## cubic MgMnCr₄Se₈ (F-43m)
LDA results
maximum site-projected spin moment: 3.976 μB

## orthorhombic Ni₂PdO₄ (Cmmm)
r²SCAN-L results
maximum site-projected spin moment: 1.508 μB

## orthorhombic CaCoOS (Cmc2₁), +1.5% shear strain between [010] and [100]
HISS results
maximum site-projected spin moment: 2.488 μB
energy relative to the unstrained structure: 0.485 meV/atom
tangential stress: 0.603 GPa
experimental value: unstrained CaCoOS (P63mc): ordered moment 2.72 μB (for Co, 8 K, neutron powder diffraction)

## monoclinic BeCuF₄ (P2₁/c)
WC results
maximum site-projected spin moment: 0.728 μB

## rhombohedral VMoF₆ (R-3)
LDA+U results
remark: doubtful: it relaxed to a cell whose proportions differ from the given one's by over 8%
maximum site-projected spin moment: 2.248 μB

## cubic TiIrCoAl (F-43m)
LDA results
remark: doubtful: the smearing may have much effect on the result
maximum site-projected spin moment: 0.576 μB

## rhombohedral Ba₂LaRuO₆ (R-3), +1.5% biaxial strain in the (0001) plane
HISS results
remark: not the ground state
maximum site-projected spin moment: 1.987 μB
energy relative to the unstrained structure: 4.549 meV/atom
direction-averaged in-plane stress σip (positive for tension): 3.177 GPa
experimental value: unstrained Ba2LaRuO6 (P-1): ordered moment 1.96 μB (powder, for Ru, neutron diffraction)

## MgMnTeO6 (P312)
HSEsol results
remark: not the ground state
maximum site-projected spin moment: 2.692 μB

## trigonal manganese ditelluride (P-3m1)
HISS results
maximum site-projected spin moment: 4.229 μB
experimental value: MnTe2 (cubic, Pa-3): ordered moment 5 μB (for Mn, 4.2 K)

## trigonal cesium hexachloroplutonate(IV) (P-3m1), +2.4% biaxial strain in the (11-20) plane, other dimensions held
LDA+U results
maximum site-projected spin moment: 4.006 μB

## Fe2Sb2O7 (C2/m)
HSE06 results
remark: not the ground state
maximum site-projected spin moment: 3.701 μB

## monoclinic SbFeO₃ (Pm)
TM results
remark: not the ground state
maximum site-projected spin moment: 3.959 μB

## rhombohedral FrOsF₆ (R-3m), +1% biaxial strain in the (10-10) plane
HSE06 results
maximum site-projected spin moment: 1.728 μB
energy relative to the unstrained structure: 0.234 meV/atom
direction-averaged in-plane stress σip (positive for tension): 0.194 GPa

## rhombohedral La₂RuAlO₆ (R-3)
HSE03 results
maximum site-projected spin moment: 0.814 μB

## tetragonal Mn₂OSe (I-42d)
r2SCAN results
remark: not the ground state
maximum site-projected spin moment: 4.232 μB

## monoclinic OsHCl₆ (C2/m), at 2 GPa
B1WC results
maximum site-projected spin moment: 1.878 μB